DFT results

compound	symmetry	method	atomic volume [Å^3/atom]	experiment
Y2RhCu2 intermetallic	C2/m	r2SCAN meta-GGA	19.6	-
Y5Au4In	P4/mmm	r2SCAN meta-GGA	23.8	-
Sc5Cu intermetallic	C2/m	r2SCAN meta-GGA	22.4	-
ScMn5Pt6 intermetallic	Cmmm	r2SCAN meta-GGA	15.2	-
As2Te5	C2/m	r2SCAN+rVV10	31.1	-
Cs2LiYAt6	Fm-3m	r2SCAN+rVV10	45.3	-
BaIn2	Imma	r2SCAN meta-GGA	32.6	-
AgSeS	R3m	r2SCAN meta-GGA	22.9	-
Mg4Ta3NbN8	R-3m	r2SCAN meta-GGA	10.4	-
KLuTe2 (potassium lutetium telluride)	R-3m	r2SCAN+rVV10	33.7	-
Sc3Au2Al7 intermetallic	R-3m	r2SCAN meta-GGA	17.8	-
CsK2LiI4	Cmcm	r2SCAN+rVV10	43.1	-
C9H8N2S5	P-1	r2SCAN+rVV10	12.7	volume = 13.12 Å³/atom (120 K, diffraction)
Y3TiO5(OH)3	P21/m	r2SCAN meta-GGA	10.9	-
Sr2SnSbP	P21/m	r2SCAN+rVV10	33.1	-
NaBaB5O9	P21/c	r2SCAN meta-GGA	11.7	-